* K4ZnP2 (R-3m): r2SCAN meta-GGA mean atomic volume 34.1 Å³/atom; vs experimental value: volume 34.53 Å³/atom (diffraction)
* magnesium thioaluminate (R-3m, #166): r2SCAN meta-GGA mean atomic volume 21.1 Å³/atom; vs experimental value: MgAl2S4 (Pnma): volume 19.10 Å³/atom (diffraction)
* KSrP (Pnma, #62): r2SCAN+rVV10 mean atomic volume 31.3 Å³/atom
* BiMnSbO6 (P312, #149): r2SCAN+U mean atomic volume 12.7 Å³/atom
* lead metagermanate (R-3, #148): vdW-DF3-opt2 mean atomic volume 15.4 Å³/atom; vs experimental value: PbGeO3 (P2/c): volume 15.95 Å³/atom (diffraction)
* FeCo3Ni2 (Pmm2, #25): DFT (PBE) mean atomic volume 11.0 Å³/atom
* BaSi7N10 (Pc, #7): r2SCAN meta-GGA mean atomic volume 11.8 Å³/atom
* InGeSbO6 (P312, #149): r2SCAN meta-GGA mean atomic volume 11.3 Å³/atom
* Li2RhIr (P-3m1): r2SCAN meta-GGA mean atomic volume 13.2 Å³/atom
* ZrCuSi (Pnma, #62): r2SCAN meta-GGA mean atomic volume 15.4 Å³/atom
* MgNiAs (Pnma, #62): r2SCAN meta-GGA mean atomic volume 14.9 Å³/atom
* CuGaSiSe4 (I-4, #82): r2SCAN+rVV10 mean atomic volume 22.8 Å³/atom
* La2Rh2Pb (Cmmm, #65): r2SCAN meta-GGA mean atomic volume 24.7 Å³/atom
* Ba3Gd4O9 (R3): r2SCAN meta-GGA mean atomic volume 17.7 Å³/atom
* AgZn2InS4 (I-4, #82): r2SCAN+rVV10 mean atomic volume 21.6 Å³/atom
* LaAlSi2 (P-3m1, #164): r2SCAN meta-GGA mean atomic volume 21.7 Å³/atom; vs experimental value: volume 21.80 Å³/atom (diffraction)